Computed values

antimony telluroiodide (space group #12) by r2SCAN meta-GGA → cell parameter a 14.335 Å, cell length c 9.618 Å, angle between the a and c axes 129.98 deg [measured: a = 13.698, b = 4.229, c = 9.191 Å (monoclinic, single crystal, single-crystal XRD, on the paper's own axes)]
andradite (Ca$_3$Fe$_2$Si$_3$O$_{12}$) by r2SCANh → formation enthalpy -2.95 eV/atom [measured: formation enthalpy = -5758.9 kJ/mol (andradite, 298 K)]
LaSbS$_2$Br$_2$ (space group #14) by BLYP (remark: it relaxed far from the starting structure) → volume per atom 39.7 Å³/atom [measured: volume = 28.48 Å³/atom (diffraction)]
mercury(I) sulfate (space group #13) by HSE06 hybrid DFT → calculated band gap E$_g$ 3.41 eV
lithium trivanadate (space group #11) by PBE+U (remark: the highest polar mode's) → zone-centre transverse optical phonon frequency 1011 cm⁻¹
KNbO3 (space group Pm-3m) by r2SCAN+D4 → bulk modulus B 197 GPa [measured: KNbO3 (orthorhombic, Amm2): bulk modulus = 143 GPa (300 K, isothermal, Murnaghan fit to 12 GPa, high-pressure X-ray diffraction)]
Pd(IO3)2 (space group Pbca) by DFT (PBE) → volume per atom 17.5 Å³/atom [measured: volume = 14.76 Å³/atom (293 K, diffraction)]
rhombohedral boron carbide by PBE0 → C33 556 GPa, C44 158 GPa, C66 206 GPa
AsSeI (space group P21/c) by r2SCAN meta-GGA → formation enthalpy -0.18 eV/atom
AlVTe$_2$O$_8$ (space group #14), r2SCAN+rVV10 optimized structure by PBE0 → calculated E$_g$ (direct) 4.69 eV [measured: band gap = 2.9 eV (UV-vis diffuse reflectance)]
antimony arsenide (space group #160) by BEEF-vdW → volume per atom 29.3 Å³/atom [measured: SbAs (R-3m): volume = 25.35 Å³/atom (diffraction)]
chalcopyrite cadmium silicon arsenide (space group #122) by HSE06 hybrid DFT → calculated E$_g$ (direct) 1.43 eV [measured: band gap = 1.6 eV]